Calculated properties

gamma-Ni₃₁Si₁₂ by rev-vdW-DF2 => volume 11 A^3/atom [observed: volume 11.01 Å³/atom (diffraction)]
Pb₅(PO₄)₃Cl [P6₃/m] by DFT-PBEsol => volume 15 A^3/atom [observed: volume 15.09 Å³/atom (diffraction)]
Cu2CoSnS4 [I-42m] by rev-vdW-DF2 => volume 19 A^3/atom [observed: volume 19.63 Å³/atom (diffraction)]
rock-salt VN [Fm3̄m] by HSE06+D3 => volume 9 A^3/atom [observed: volume 8.77 Å³/atom (diffraction)]
Sr(OH)₂ [Pnma] by SCAN => volume 11 A^3/atom
rhombohedral BiI₃ [R3̄] by vdW-DF2 => volume 48 A^3/atom [observed: volume 42.23 Å³/atom (diffraction)]
CuSO₄·5H₂O [P1̄] by optB86b-vdW => volume 9 A^3/atom [observed: volume 8.54 Å³/atom (100 K, diffraction)]
CuHg(SeO₃)₂ [P2₁/c] by B3LYP (remark: it relaxed far from the starting structure) => volume 18 A^3/atom [observed: volume 14.51 Å³/atom (293 K, diffraction)]
CaSnSiO5 [C2/c] by MS2 => volume 12 A^3/atom [observed: volume 12.13 Å³/atom (300 K, diffraction)]
GdPd [Cmcm] by revPBE+D3 => volume 22 A^3/atom [observed: volume 22.41 Å³/atom (diffraction)]
Ti2AlN [P63/mmc] by OFR2 => volume 13 A^3/atom
Mo₂BC [Cmcm] by DFT-PBE => volume 10 A^3/atom